formula; space group; system; method; remark; result; observed
Sr₂PtWO₆; I4/m; -; GGA-PBE; -; atomic volume 14.0 A^3/atom; -
Ta₃PtSi₄; Pm; -; MACE-MPA-0 (machine-learned potential); doubtful: it relaxed to a cell whose proportions differ from the given one's by over 8%; E_f -0.34 eV per atom; -
K₃FeF₆; Fm3̄m; -; GGA-PBEsol; -; "cell length a 8.787 Å; D_calc 2.811 g/cm3; mean distance to the closest neighbouring atom 2.229 Å"; -
Ti₂CN; Cmmm; -; PET-OMat-S (machine-learned potential); -; E − E(Cm ordering) 1.570 meV/atom; -
Cd2ZnSTe2; Imm2; -2% biaxial strain in the (001) plane; GGA-PBEsol; -; calculated band gap 0.56 eV; -
GeC; P6₃/mmc; -; GFN1-xTB (tight binding); doubtful: it relaxed to a cell whose proportions differ from the given one's by over 8%; atomic volume 20.7 A^3/atom; -
TiAg; Pm3̄m; -; vdW-DF-cx; -; atomic volume 16.9 A^3/atom; TiAg (P4/mmm): volume 17.17 Å³/atom (diffraction)
Ga₂AlAs₂Sb; Imm2; uniaxially strained by +1.5% along [100]; PET-MAD-S 1.6 (machine-learned potential); -; "strain energy 1.702 meV/atom; uniaxial tensile stress (negative in compression) 1.438 GPa"; -
SrZrS2F2; P4mm; -; SevenNet-0 (machine-learned potential); -; atomic volume 16.7 A^3/atom; -
InGaNAs; R3m; external pressure of 2 GPa; GGA-PBE; -; ΔV/V -2.341 %; -
CuAu-I ordered In₀.₅Ga₀.₅As; -; -; LDA; -; atomic volume 24.7 A^3/atom; -
Li₂NbBiO₆; R3̄; uniaxially strained by +3% along [0001]; MS2; -; me* 0.65 m0; -
PtRh₂Ni₃Al₆; Pmm2; -; AM05; -; atomic volume 12.7 A^3/atom; -
Li₈SnO₆; P6₃cm; -; LDA; -; bulk modulus B0 82 GPa; -
CoPd; P6̄m2; -; optB88-vdW; -; "electronic DOS in a window of about ±0.2 eV centered on the Fermi energy 1.037 states/eV per atom; ⟨vF⟩ 3.279 10⁵ m/s; spin polarisation near the Fermi level -74.65 %; max. atomic spin moment ms 1.850 μ_B"; CoPd (phase not stated): ordered moment 1.97 μB (for Co, neutron diffraction)
HfTiAs2Br2; -; sheet, +1% biaxial strain in its plane; GGA-PBE; doubtful; ionisation energy 5.22 eV; -
zinc-blende BN; -; -; MS2; -; me* 0.37 m0; -
FeTe; -; freestanding sheet; GGA-PBE; doubtful; "electronic DOS in a window of about ±0.2 eV centered on the Fermi energy 0.520 states/eV per atom; spin polarisation near the Fermi level 13.49 %"; -
SrCo₂As₂; I4/mmm; -; r²SCAN; -; "electronic DOS in a window of about ±0.2 eV centered on the Fermi energy 0.557 states/eV per atom; spin polarisation near the Fermi level 21.48 %; max. atomic spin moment ms 0.628 μ_B"; -
ordered Ge₀.₇₅Si₀.₂₅O₂; R3̄; biaxial ε∥ = +1.2%, (0001) plane; GGA-PBEsol; -; εzz (z normal to the (0001) plane) -0.679 %; -
AlB₂P₃; P6̄m2; -; PBE+D3(BJ); doubtful; cell parameter along the c axis 20.49 Å; -
InSe; Pnnm; -; GGA-PBEsol; -; atomic volume 25.4 A^3/atom; -
Pb₅S₂Se₂Te; I4̄m2; external pressure of 0.5 GPa; GGA-PBEsol; -; "D_calc 7.337 g/cm3; mean distance to the closest neighbouring atom 2.868 Å; distance from tellurium to the closest atom in its first coordination shell 3.097 Å; maximum first-shell bond length around tellurium 3.097 Å; ΔV/V -18.67 %"; -
Ti₇NbC₄; R3m; -; GGA-PBE; -; electronic DOS in a window of about ±0.4 eV centered on the Fermi energy 0.568 states/eV per atom; -